We ran rVV10 on triclinic TlTeH [P$\bar{1}$, No. 2] and found that its average volume per atom is 30 Å³/atom.
We ran SCAN+rVV10 on rhombohedral GaAlNP [R3m, No. 160] (at 2 GPa) and found that its average volume per atom is 15 Å³/atom.
When monoclinic La$_4$S$_2$TeSeH$_4$ [C2/m, No. 12] ((010) biaxial strain, ε = +1.5%) is calculated with GGA-PBEsol, the average volume per atom is 19 Å³/atom.
When trigonal Cd$_3$ZnS$_2$Te$_2$ [P3m1, No. 156] (at 1.5 GPa) is calculated with r2SCAN meta-GGA, the average volume per atom is 28 Å³/atom.
When tetragonal CaMgSb [I4/mmm, No. 139] is calculated with MS-PBEl, the average volume per atom is 27 Å³/atom.
When In3O4I [P4/mmm] is calculated with MACE-MPA-0 (machine-learned potential), the average volume per atom is 17 Å³/atom.
We ran r2SCAN meta-GGA on monoclinic Ga$_2$S$_3$ [Cc, No. 9] (-0.5% uniaxial strain parallel to [010]) and found that its average volume per atom is 22 Å³/atom. As measured, unstrained Ga2S3 (Cc) has a volume of 21.34 Å³/atom (294 K, diffraction).
We ran SCAN on Sn3HgSeTe3 [Amm2] and found that its average volume per atom is 31 Å³/atom.
When Li2InAlSe3S [Cm] is calculated with HSE06 hybrid DFT, the average volume per atom is 24 Å³/atom.
We ran GGA-PBEsol on hexagonal LuAlSn [P$\bar{6}$m2, No. 187] and found that its average volume per atom is 22 Å³/atom.
When tetragonal BeOsPb [I4mm, No. 107] is calculated with N12, the average volume per atom is 16 Å³/atom.
When cubic ScZrRuPt [F$\bar{4}$3m, No. 216] is calculated with PET-OMat-S (machine-learned potential), the average volume per atom is 18 Å³/atom.
When A15 Mo$_3$Pt is calculated with GGA-PBEsol, the average volume per atom is 15 Å³/atom. As measured, it has a volume of 15.50 Å³/atom (diffraction).
When monoclinic ZrSn$_3$Se$_8$ [P2/m, No. 10] is calculated with r2SCAN+rVV10, the average volume per atom is 26 Å³/atom.
When orthorhombic HfZrZnGa [F222, No. 22] is calculated with r2SCAN meta-GGA, the average volume per atom is 18 Å³/atom.
We ran HISS on tetragonal RuNi$_2$Zn$_3$ [P4/mmm, No. 123] and found that its average volume per atom is 12 Å³/atom.
When orthorhombic Zr$_3$SeS [Cmcm, No. 63] is calculated with r2SCAN+rVV10, the average volume per atom is 20 Å³/atom.
When trigonal InGa$_5$P$_3$As$_3$ [P3m1, No. 156] is calculated with optPBE-vdW, the average volume per atom is 23 Å³/atom.
We ran MACE-MPA-0 (machine-learned potential) on cubic Ca$_2$AlTaO$_6$ [Fm$\bar{3}$m, No. 225] and found that its average volume per atom is 12 Å³/atom.
When RbBiSeTe [R3m] is calculated with r2SCAN meta-GGA, the average volume per atom is 36 Å³/atom.
We ran r2SCAN meta-GGA on rhombohedral SrS [R3m, No. 160] and found that its average volume per atom is 28 Å³/atom. In the lab, SrS (Fm-3m) shows a volume of 27.14 Å³/atom (diffraction).
We ran DFT-LDA on trigonal Cd$_3$ZnS$_3$Te [P3m1, No. 156] ((0001) biaxial strain, ε = -3%) and found that its average volume per atom is 24 Å³/atom.
We ran BEEF-vdW on monoclinic Mg$_4$ZnHgO$_6$ [C2/m, No. 12] and found that its average volume per atom is 11 Å³/atom.
We ran GFN1-xTB (tight binding) on trigonal SnMo$_3$S$_2$Se$_6$ [P3m1, No. 156] (remark: doubtful: it relaxed to a cell whose proportions differ from the given one's by over 8%) and found that its average volume per atom is 19 Å³/atom.